Simulation summary

crystal	symmetry	system	functional	remark	result	experiment
rhombohedral Ba2BiTaO6	-	+1.6% biaxial strain in the (0001) plane	SevenNet-0+D3(BJ) (machine-learned potential)	-	energy relative to the unstrained structure 5.335 meV atom⁻¹; mean in-plane normal stress in the tension-positive convention 3.345 GPa	-
Co-Ni-Al compound CoNi3Al4	Pm, No. 6	-	PBEsol	-	ρ 5.977 g/cm³; average nearest-neighbour interatomic distance 2.406 Å; cell parameter a 4.939 Å; length of lattice vector b 3.848 Å; unit-cell parameter c 5.265 Å; lattice angle β of the conventional cell 107.8 deg	-
GaAlP2	P-4m2	-	MACE-MPA-0 (machine-learned potential)	without LO-TO splitting	top zone-centre optical mode 416 cm^-1	-
K2RbBiCl6 (potassium rubidium bismuth chloride)	Fm-3m, No. 225	at 4.5 GPa	LAK	-	volume per atom 32.4 Å³/atom	-
BePbSSe	R3m, No. 160	-	PBE0	-	calculated bandgap 2.19 eV	-
alpha-elemental iron	-	-	PBEsol	-	cell parameter a 2.802 Å; ρ 8.429 g/cm³; average nearest-neighbour interatomic distance 2.427 Å	a = 2.866 Å (bcc, 293 K, high-purity iron), density 7.85 g/cm³ (bcc, 298 K)
GeSi3	C2, No. 5	-	PBE	-	volume per atom 19.2 Å³/atom	-
HfSiC2	R3m	+2% biaxial strain in the (0001) plane, other dimensions held	PBEsol	-	calculated lowest direct band-gap energy E_dir 1.268 eV	-
GaAl3N4	P-43m	-2% biaxial strain in the (001) plane	PBE	-	static dielectric constant κ 8.9	-
HfZrSi2O8	C222, No. 21	-	PBE	-	calculated bandgap 3.63 eV	-
wurtzite indium monophosphide	-	-	PBEsol	-	volume per atom 25.3 Å³/atom	InP (F-43m): volume 25.41 Å³/atom (diffraction)
Hg2AgF3 (mercury silver fluoride)	P-3m1, No. 164	-	PBEsol	-	D(E) averaged from about 0.2 eV below to about 0.2 eV above EF 0.272 states/eV per atom	-
Li-Ag-Tl compound LiAg2Tl	I4/mmm, No. 139	-	PBE	-	formation energy -0.11 eV per atom	-
cadmium(II) sulfide	P63mc, No. 186	at 0.5 GPa	WC	-	calculated lowest direct band-gap energy E_dir 0.925 eV	CdS (sphalerite, F-43m) at ambient pressure: band gap 2.42 eV (298 K)
HfTiC (hafnium titanium carbide)	R3m, No. 160	+0.5% biaxial strain in the (0001) plane	PBE	-	volume per atom 14.9 Å³/atom	-
hafnium zirconate	P-4m2, No. 115	+2.25% shear strain between [110] and [001]	PW91	doubtful	hole conductivity effective mass (directional harmonic mean) 1.608 m0	-
ZrTiSi2 (zirconium titanium silicide)	Pmm2, No. 25	-	LDA	-	lowest optical-branch frequency at the BZ center (negative for an imaginary mode) 44.01 cm^-1	-
zinc-blende AlAs	F-43m	-	TPSS	-	formation energy -0.49 eV per atom	formation enthalpy -27.8 kcal/mol (298 K)
α-germanium(II) selenide	-	+2% biaxial strain in the (100) plane	rVV10	-	cell parameter a 11.19 Å; length of lattice vector b 4.030 Å; unit-cell parameter c 4.575 Å; ρ 4.881 g/cm³; average nearest-neighbour interatomic distance 2.609 Å; shortest center-to-vertex distance in the Ge coordination polyhedron 2.609 Å	GeSe (Pnma): a = 10.842, b = 3.839, c = 4.395 Å (295 K, powder XRD, on the paper's own axes); unstrained GeSe (Pnma): density 5.6 g/cm³
Zn4SnSeTe4	P4mm, No. 99	-	LDA	doubtful: it includes the strain energy of another functional's geometry	formation energy 0.05 eV per atom	-
ZnAl2SnO6 (zinc aluminum tin oxide)	P-3m1, No. 164	-	SevenNet-l3i5+D3(BJ) (machine-learned potential)	-	Hill shear modulus 55.71 GPa; E_VRH 142.2 GPa; elastic stiffness c11 286.9 GPa; elastic stiffness c12 125.3 GPa; elastic stiffness c13 69.14 GPa; elastic stiffness c33 81.08 GPa	-
cubic double perovskite barium yttrium niobate	-	+0.75% biaxial strain in the (001) plane	r2SCAN	-	volume per atom 15.3 Å³/atom	unstrained Ba2YNbO6 (Fm-3m): volume 14.99 Å³/atom (diffraction)
SnMgO2	P4mm	-	PBE+D3(BJ)	-	volume per atom 17.1 Å³/atom	-
AlBNAs	P-6m2, No. 187	-	PBE+D3	without LO-TO splitting	top zone-centre optical mode 945 cm^-1	-